Calculated properties

Within r2SCAN, HfSnO4 in P-421m is found to have a volume of 12.3 Å³/atom.
Within PBEsol, cubic YB6 (yttrium hexaboride) in Pm-3m, #221 is found to have a volume of 9.7 Å³/atom.
CuPt-ordered In2PAs in R3m (-1% biaxial strain in the (0001) plane) was studied in PBE, where its volume equals 27.8 Å³/atom.
Within optB88-vdW, 2H-zinc selenide (-1% biaxial strain in the (0001) plane) is found to have a volume of 23.8 Å³/atom. In the lab, unstrained ZnSe (P63mc) shows a volume of 22.39 Å³/atom (diffraction).
Within EAM (force field), monoclinic AgNiCu2 in Cm, #8 is found to have a volume of 13.3 Å³/atom.
Within revPBE, rock-salt tin telluride in Fm-3m, #225 (+1% biaxial strain in the (110) plane) is found to have a volume of 34.1 Å³/atom. In experiments on unstrained SnTe (Fm-3m), the volume is 31.11 Å³/atom (diffraction).
Mn6AlSn in P-6m2 was studied in PET-OMat-S (machine-learned potential) (remark: not the ground state), where its volume equals 13.3 Å³/atom.
4H-silicon carbide (+0.75% biaxial strain in the (0001) plane) was studied in PET-OMat-S (machine-learned potential), where its volume equals 10.6 Å³/atom. In the lab, unstrained SiC (24-layer polytype, R3m) shows a volume of 10.37 Å³/atom (diffraction).